First-principles data

With PBEsol+SOC, we obtain for tetragonal Fe6NiPdPt4 (I4/mmm, tetragonal) a magnetic moment of 1.64 μB/atom.
With r²SCAN, we obtain for CrGe (P213) (+0.5% biaxial strain in the (001) plane) a magnetic moment of 0.98 μB/atom.
With GGA-PBEsol, we obtain for monoclinic CoNi2Ru2 (C2/m, monoclinic) a magnetic moment of 0.54 μB/atom.
With HSE03, we obtain for TiMnSn2O8 (Immm) a magnetic moment of 0.25 μB/atom.
Calculations on trigonal Al2Fe7 (P-3m1, trigonal) (biaxial ε∥ = +2.4%, (0001) plane) with optB88-vdW yield a magnetic moment of 1.71 μB/atom.
Calculations on CdMnSe2 (Pmm2) with AK13 (remark: not the ground state) yield a magnetic moment of 1.25 μB/atom.
With TM, we obtain for tetragonal LaNaO4V (P4/nmm, tetragonal) (-0.75% strain applied along the [001] axis) (remark: not the ground state) a magnetic moment of 0.14 μB/atom.
With GGA-PBEsol, we obtain for orthorhombic IrMnNiTa (Pmmm, orthorhombic) (in the VMnIrNi lattice) a magnetic moment of 0.29 μB/atom.
Calculations on cubic AlCo7 (Fm-3m, cubic) (+0.75% strain applied along the [001] axis) with r²SCAN yield a magnetic moment of 1.46 μB/atom.
Calculations on cubic Co2InTi (Fm-3m, cubic) with r²SCAN (remark: doubtful) yield a magnetic moment of 0.29 μB/atom.
With vdW-DF-C09, we obtain for rhombohedral Ni3SiZn3 (R-3m, rhombohedral) (in the Ni3Zn3Ga lattice) a magnetic moment of 0.00 μB/atom.
Calculations on AgMnInS3 (P1) with N12 yield a magnetic moment of 0.00 μB/atom.
With DFT-LDA, we obtain for MAX-phase CGaMn2 a magnetic moment of 0.67 μB/atom.
Calculations on monoclinic CaFeOS (P21, monoclinic) (biaxial ε∥ = -2.4%, (100) plane) with r2SCAN+rVV10 yield a magnetic moment of 0.00 μB/atom.
Calculations on tetragonal MoO4W (P4/mmm, tetragonal) with HISS yield a magnetic moment of 0.67 μB/atom.
When unstrained CoInMn2 (F-43m) is measured, the saturation moment per atom is 0.475 μB (polycrystal, 5 K, SQUID). Calculations on cubic CoInMn2 (F-43m, cubic) (biaxial ε∥ = -1.5%, (111) plane) with optPBE-vdW (remark: not the ground state) yield a magnetic moment of 1.95 μB/atom.